{"compound": "ordered Mg₀.₅Zn₀.₅O", "space_group": "Pmc2₁, #26", "method": "MACE-MPA-0 (machine-learned potential)", "G_VRH [GPa]": 43.33, "E_VRH [GPa]": 116.5}
{"compound": "Pd2Si", "space_group": "Fm-3m", "method": "MACE-MPA-0 (machine-learned potential)", "G_VRH [GPa]": 44.52, "E_VRH [GPa]": 120.5, "C11 [GPa]": 203.8, "C12 [GPa]": 104.1, "C44 [GPa]": 41.29}
{"compound": "ordered Hf₀.₅Zr₀.₅SiO₄", "space_group": "C2/m, #12", "method": "PBE+D3(BJ)", "G_VRH [GPa]": 41.33, "E_VRH [GPa]": 102.7, "VRH Poisson's ratio": 0.242}
{"compound": "ordered SnPbSe₁.₅Te₀.₅", "space_group": "P4/mmm, #123", "method": "PET-OMAD-S (machine-learned potential)", "G_VRH [GPa]": 21.95, "E_VRH [GPa]": 57.51, "C11 [GPa]": 128.5, "C12 [GPa]": 11.42, "C13 [GPa]": 11.64, "C33 [GPa]": 128.0}
{"compound": "Si-I", "method": "GFN1-xTB (tight binding)", "G_VRH [GPa]": 46.83, "E_VRH [GPa]": 118.5, "C11 [GPa]": 129.1, "C12 [GPa]": 61.46, "C44 [GPa]": 58.23, "VRH Poisson's ratio": 0.265, "observed": "shear modulus = 67 GPa (polycrystal, 298 K), Young's modulus = 163 GPa (single crystal, listed for {111} crack plane), C11 = 166 GPa (diamond, single crystal, pure), C12 = 63.9 GPa (diamond cubic, single crystal, 300 K, picosecond acoustics phonon imaging), C44 = 79.6 GPa (single crystal, 298 K, adiabatic), Poisson's ratio = 0.28 (diamond cubic, 300 K, (100) orientation)"}
{"compound": "α-HgI₂", "method": "LDA", "G_VRH [GPa]": 6.83, "E_VRH [GPa]": 18.15, "C11 [GPa]": 35.43, "C12 [GPa]": 8.02, "C13 [GPa]": 14.32, "observed": "shear modulus = 5.85 GPa (tetragonal, 293 K, Hill average from single-crystal constants, ultrasonic pulse)"}
{"compound": "cubic SrZrO3", "space_group": "Pm-3m", "method": "MACE-MPA-0 (machine-learned potential)", "G_VRH [GPa]": 87.84, "E_VRH [GPa]": 222.0, "relative total energy (Pnma phase taken as zero) [meV/atom]": 55.22, "VRH Poisson's ratio": 0.264, "aggregate compressional wave velocity VP [km s⁻¹]": 7.328, "transverse sound velocity vt of the polycrystalline aggregate [km s⁻¹]": 4.151, "observed": "SrZrO3 (Pnma): Poisson's ratio = 0.25; SrZrO3 (perovskite, Pnma): Young's modulus = 170 GPa"}
{"compound": "Ru₇Co", "space_group": "P4/mmm, #123", "method": "MACE-MPA-0 (machine-learned potential)", "G_VRH [GPa]": 189.0, "E_VRH [GPa]": 468.9, "VRH Poisson's ratio": 0.241, "aggregate compressional wave velocity VP [km s⁻¹]": 6.888, "transverse sound velocity vt of the polycrystalline aggregate [km s⁻¹]": 4.025, "Debye characteristic temperature from elastic data [K]": 556.2}
{"compound": "TaZrN2", "space_group": "P-6m2", "method": "PET-OMat-S (machine-learned potential)", "G_VRH [GPa]": 169.8, "E_VRH [GPa]": 419.8, "C11 [GPa]": 494.7, "C12 [GPa]": 126.6, "C13 [GPa]": 137.2, "C33 [GPa]": 607.3}
{"compound": "Ge₂O₃", "space_group": "P2₁/c, #14", "method": "MACE-MPA-0 (machine-learned potential)", "G_VRH [GPa]": 52.04, "E_VRH [GPa]": 132.5, "VRH Poisson's ratio": 0.273, "aggregate compressional wave velocity VP [km s⁻¹]": 5.493, "transverse sound velocity vt of the polycrystalline aggregate [km s⁻¹]": 3.068, "Debye characteristic temperature from elastic data [K]": 449.1}
{"compound": "marcasite FeS₂", "space_group": "Pnnm, #58", "method": "GGA-PBEsol", "G_VRH [GPa]": 138.9, "E_VRH [GPa]": 329.0, "VRH Poisson's ratio": 0.184, "aggregate compressional wave velocity VP [km s⁻¹]": 8.387, "transverse sound velocity vt of the polycrystalline aggregate [km s⁻¹]": 5.218, "observed": "FeS2 (pyrite, Pa-3): shear modulus = 132.5 GPa (isotropic polycrystalline average), Young's modulus = 299.9 GPa, Poisson's ratio = 0.16, longitudinal speed of sound = 8.1 km/s, transverse speed of sound = 5.18 km/s (isotropic polycrystalline average)"}
{"compound": "zinc-blende ScN", "method": "GGA-PBE", "G_VRH [GPa]": 45.45, "E_VRH [GPa]": 123.0, "C11 [GPa]": 171.1, "C12 [GPa]": 123.7, "C44 [GPa]": 70.18}
{"compound": "WTiO₄", "space_group": "P2₁/c, #14", "method": "MACE-MPA-0 (machine-learned potential)", "G_VRH [GPa]": 71.68, "E_VRH [GPa]": 188.7, "VRH Poisson's ratio": 0.316, "aggregate compressional wave velocity VP [km s⁻¹]": 6.132, "transverse sound velocity vt of the polycrystalline aggregate [km s⁻¹]": 3.180, "Debye characteristic temperature from elastic data [K]": 468.9}
{"compound": "ordered Sn₀.₅Si₀.₅", "space_group": "P2₁, #4", "method": "PET-OMat-S (machine-learned potential)", "G_VRH [GPa]": 25.35, "E_VRH [GPa]": 62.66, "VRH Poisson's ratio": 0.236, "empirical Vickers hardness estimate [GPa]": 3.828, "aggregate compressional wave velocity VP [km s⁻¹]": 3.827, "transverse sound velocity vt of the polycrystalline aggregate [km s⁻¹]": 2.250}
{"compound": "SnSi₂", "space_group": "P3̄m1, #164", "system": "on the lattice of GeSi2", "method": "GFN1-xTB (tight binding)", "G_VRH [GPa]": 19.49, "E_VRH [GPa]": 55.06, "C11 [GPa]": 135.6, "C12 [GPa]": 98.00, "C13 [GPa]": 78.79, "C33 [GPa]": 163.6}
{"compound": "hexagonal GaN", "method": "GFN1-xTB (tight binding)", "G_VRH [GPa]": 52.91, "E_VRH [GPa]": 134.4, "C11 [GPa]": 175.4, "C12 [GPa]": 64.31, "C13 [GPa]": 49.34, "C33 [GPa]": 201.2, "observed": "shear modulus = 121 GPa (hexagonal, Voigt average of measured single-crystal stiffnesses), Young's modulus = 308 GPa (single crystal), C11 = 373 GPa (wurtzite, 300 K), C12 = 145 GPa (wurtzite, single crystal, bulk), C13 = 106 GPa (wurtzite, single crystal, bulk), C33 = 398 GPa (wurtzite)"}
{"compound": "LiGa₂", "space_group": "P6/mmm, #191", "method": "GGA-PBEsol", "G_VRH [GPa]": 20.08, "E_VRH [GPa]": 53.10, "C11 [GPa]": 113.2, "C12 [GPa]": 46.81, "C13 [GPa]": 24.22, "C33 [GPa]": 60.91}
{"compound": "ordered Ga₀.₅Al₀.₅Sb₀.₂₅As₀.₇₅", "space_group": "R3m, #160", "method": "PET-MAD-S 1.6 (machine-learned potential)", "G_VRH [GPa]": 37.54, "E_VRH [GPa]": 93.85, "C11 [GPa]": 117.9, "C12 [GPa]": 37.67, "C13 [GPa]": 30.68, "C33 [GPa]": 129.2}
{"compound": "Pb₂TiRuO₆", "space_group": "Fm3̄m, #225", "method": "SevenNet-0 (machine-learned potential)", "G_VRH [GPa]": 39.83, "E_VRH [GPa]": 110.9, "C11 [GPa]": 259.2, "C12 [GPa]": 128.6, "C44 [GPa]": 28.27, "VRH Poisson's ratio": 0.393}
{"compound": "HgZnS2", "space_group": "R3m", "system": "on the lattice of CdZnS2", "method": "GGA-PBE", "G_VRH [GPa]": 21.06, "E_VRH [GPa]": 56.75, "C11 [GPa]": 90.53, "C12 [GPa]": 44.22, "C13 [GPa]": 44.30}
{"compound": "BaTe", "space_group": "Fm3̄m, #225", "system": "on the lattice of EuTe", "method": "GGA-PBE", "G_VRH [GPa]": 23.29, "E_VRH [GPa]": 63.38, "C11 [GPa]": 192.3, "C12 [GPa]": 17.71, "C44 [GPa]": 5.29}
{"compound": "MgNi₄PbSi₂", "space_group": "P6̄m2, #187", "method": "SevenNet-0 (machine-learned potential)", "remark": "doubtful: it relaxed to a cell whose proportions differ from the given one's by over 8%", "G_VRH [GPa]": 29.28, "E_VRH [GPa]": 78.65, "C11 [GPa]": 189.8, "C12 [GPa]": 99.05, "C13 [GPa]": 63.21, "C33 [GPa]": 67.42}
{"compound": "BiSbSe₃", "space_group": "R3m, #160", "method": "PBE+D4", "G_VRH [GPa]": 26.82, "E_VRH [GPa]": 66.49, "C11 [GPa]": 93.72, "C12 [GPa]": 25.17, "C13 [GPa]": 27.26, "C33 [GPa]": 50.84}
{"compound": "In₂GaPSb₂", "space_group": "P3m1, #156", "method": "GGA-PBE", "G_VRH [GPa]": 24.24, "E_VRH [GPa]": 61.57, "C11 [GPa]": 79.39, "C12 [GPa]": 29.44, "C13 [GPa]": 23.45, "C33 [GPa]": 90.38}
{"compound": "ordered PtS₁.₂₅Se₀.₇₅", "space_group": "Cm, #8", "method": "MACE-MPA-0 (machine-learned potential)", "G_VRH [GPa]": 22.68, "E_VRH [GPa]": 59.92, "VRH Poisson's ratio": 0.321, "aggregate compressional wave velocity VP [km s⁻¹]": 3.409, "transverse sound velocity vt of the polycrystalline aggregate [km s⁻¹]": 1.750, "Debye characteristic temperature from elastic data [K]": 208.2}
{"compound": "ordered CaZr₀.₅Ti₀.₅O₃", "space_group": "P4/mmm, #123", "system": "on the lattice of Pb2ZrTiO6", "method": "r2SCAN+rVV10", "G_VRH [GPa]": 92.12, "E_VRH [GPa]": 229.5, "C11 [GPa]": 271.4, "C12 [GPa]": 110.8, "C13 [GPa]": 73.52}
{"compound": "HfZr2S5Se", "space_group": "P3m1", "method": "PET-OMat-S+D3(BJ) (machine-learned potential)", "G_VRH [GPa]": 28.06, "E_VRH [GPa]": 68.59, "C11 [GPa]": 129.2, "C12 [GPa]": 30.14, "C13 [GPa]": 10.67, "C33 [GPa]": 51.54}
{"compound": "Al₂B₃N₄P", "space_group": "Cm, #8", "method": "PET-OMAD-S (machine-learned potential)", "G_VRH [GPa]": 105.4, "E_VRH [GPa]": 272.4}
{"compound": "Ba2ScSbS6", "space_group": "Fm-3m", "method": "PET-OMat-S (machine-learned potential)", "G_VRH [GPa]": 34.28, "E_VRH [GPa]": 85.93, "C11 [GPa]": 112.6, "C12 [GPa]": 30.82, "C44 [GPa]": 30.46}
{"compound": "wurtzite AlP", "method": "PET-OMat-S (machine-learned potential)", "G_VRH [GPa]": 46.33, "E_VRH [GPa]": 117.2, "C11 [GPa]": 150.8, "C12 [GPa]": 59.41, "C13 [GPa]": 39.01, "C33 [GPa]": 171.6}
{"compound": "LiAgClBr", "space_group": "P4/mmm, #123", "method": "MACE-MPA-0 (machine-learned potential)", "G_VRH [GPa]": 10.13, "E_VRH [GPa]": 27.46, "C11 [GPa]": 44.78, "C12 [GPa]": 23.20, "C13 [GPa]": 25.45, "C33 [GPa]": 46.87}
{"compound": "In5ScN6", "space_group": "P31m", "method": "GFN1-xTB (tight binding)", "G_VRH [GPa]": 27.21, "E_VRH [GPa]": 73.33, "C11 [GPa]": 133.2, "C12 [GPa]": 69.39, "C13 [GPa]": 48.31, "C33 [GPa]": 125.2}